When CaCo$_{3}$B [Pm$\bar{3}$m] is calculated with r2SCAN+rVV10, the V/N is 12.9 Å3/atom.

When BaPdP$_{2}$ [Cmcm] is calculated with HSE06, the formation energy is -0.86 eV atom⁻¹.

When MgPtPd$_{2}$ [P4/mmm] (ε$_{biax}$ = +1% in the (001) plane) is calculated with vdW-DF-cx, the calculated E$_{g}$ is 0.00 eV.

When CaGe3S4 [Pm] (+1.2% biaxial strain in the (010) plane) is calculated with evGW0@r2SCAN, the calculated E$_{g}$ is 1.12 eV.

When GdAuF$_{6}$ [R$\bar{3}$] is calculated with r2SCAN (remark: doubtful: it relaxed to a cell whose proportions differ from the given one's by over 8%), the second-order elastic constant C$_{33}$ is 52.19 GPa, the second-order elastic constant C$_{44}$ is 26.91 GPa, the largest atomic spin magnetic moment is 6.885 μB, the VRH Poisson's ratio is 0.203, the speed of sound (longitudinal, polycrystalline) is 2.329 km/s and the transverse sound velocity v$_{t}$ of the polycrystalline aggregate is 1.423 km/s.

When CaMg$_{2}$Bi$_{2}$ [P$\bar{3}$m1] (ε$_{biax}$ = -1.5% in the (0001) plane) is calculated with HSE06, the calculated direct gap E$_{g}$,dir is 1.240 eV.

When Ba2AlTaO6 [Fm-3m] is calculated with GW (G0W0 from PBEsol), the calculated E$_{g}$ is 5.30 eV.

When Rh$_{2}$PtAl$_{3}$ [P4/mmm] is calculated with PET-OMAD-S (machine-learned potential) (remark: without LO-TO splitting), the highest phonon wavenumber at q = 0 (without LO–TO splitting) is 355 1/cm.

We ran PET-MAD-S 1.6 (machine-learned potential) on RhAsSe [Pca21] and found that its bulk modulus B$_{0}$ is 135 GPa.

We ran LDA on AlAsSiSe [P3m1] and found that its directional harmonic mean hole mass ⟨1/m$_{h}$*⟩⁻¹ is 0.323 m_0.

When ordered RbLiTe$_{0.5}$Se$_{0.5}$ [Imma] is calculated with r2SCAN, the V/N is 29.7 Å3/atom.

When Pb$_{3}$Ga$_{2}$O$_{6}$ [I4/mmm] is calculated with GW (G0W0 from r2SCAN), the calculated E$_{g}$ is 2.19 eV.

When V$_{6}$AgNi [Pm$\bar{3}$] is calculated with PBEsol, the VRH Poisson's ratio is 0.317, the speed of sound (longitudinal, polycrystalline) is 6.462 km/s, the transverse sound velocity v$_{t}$ of the polycrystalline aggregate is 3.347 km/s and the Debye characteristic temperature from elastic data is 473.5 K.

We ran r2SCAN on barium zinc oxide [Cmcm] (P = 10 GPa) and found that its a-axis length is 3.394 angstrom, its unit-cell parameter b is 11.73 angstrom, its cell length c is 5.743 angstrom, its D$_{calc}$ is 6.818 g/cm³, its average nearest-neighbour interatomic distance is 2.127 angstrom and its shortest bond length from Ba to its first coordination sphere is 2.675 angstrom.

We ran evGW0@r2SCAN on CsTlIn2Cl4 [P2/m] and found that its calculated direct gap E$_{g}$,dir is 4.111 eV.

We ran PBEsol on LiYSTe [P3m1] and found that its directional harmonic mean hole mass ⟨1/m$_{h}$*⟩⁻¹ is 0.358 m_0, its polycrystalline shear modulus in the Voigt-Reuss-Hill approximation is 15.13 GPa, its VRH Young's modulus is 40.46 GPa, its second-order elastic constant C$_{11}$ is 82.19 GPa and its second-order elastic constant C$_{12}$ is 28.95 GPa.

As measured, AgInTe2 (I-42d) at ambient pressure has a highest zone-centre phonon of 168 cm⁻¹ (far-infrared reflectivity). We ran HSE06 on chalcopyrite silver indium ditelluride (P = 2 GPa) (remark: without LO-TO splitting) and found that its highest phonon wavenumber at q = 0 (without LO–TO splitting) is 177 1/cm.

We ran HSE06 on Ca$_{2}$YS$_{3}$ [P$\bar{3}$m1] (+3% axial strain in the [0001] direction) (remark: without LO-TO splitting) and found that its highest phonon wavenumber at q = 0 (without LO–TO splitting) is 305 1/cm.

When Ru2Ni2GeSi [P4mm] is calculated with r2SCAN, the D$_{calc}$ is 9.176 g/cm³, the average nearest-neighbour interatomic distance is 2.361 angstrom, the a-axis length is 3.526 angstrom, the cell length c is 6.119 angstrom and the mean distance d$_{avg}$ of the 13 nearest atoms from the Ru site is 2.778 angstrom.

When Al$_{5}$P$_{3}$Se$_{3}$ [Pmm2] is calculated with PBEsol, the softest optical mode frequency at q = 0 (negative if unstable) is 47.50 1/cm.

We ran r2SCAN on SrMgPd$_{2}$Zn [I$\bar{4}$m2] and found that its density of electronic states g(E) within roughly 0.2 eV on either side of the Fermi level is 0.345 states/eV per atom, its Drude plasma energy ħω_p averaged over directions is 4.883 eV, its unscreened plasma energy in the basal plane is 5.107 eV, its unscreened plasma frequency along c is 4.402 eV, its product of resistivity and electron mean free path, averaged over directions is 15.98 10⁻¹⁶ Ω m² and its (ρλ)_ab is 15.10 10⁻¹⁶ Ω m².

We ran SG4 on Zn$_{2}$SnSe$_{4}$ [I$\bar{4}$2m] and found that its calculated E$_{g}$ is 0.92 eV.

We ran r2SCAN+SOC on Ti2GeC MAX phase [P63/mmc] and found that its V/N is 13.3 Å3/atom.

When KNaTiF$_{6}$ [P312] (ε$_{biax}$ = +2% in the (10$\bar{1}$0) plane) is calculated with DD-RSH-CAM, the calculated E$_{g}$ is 12.62 eV.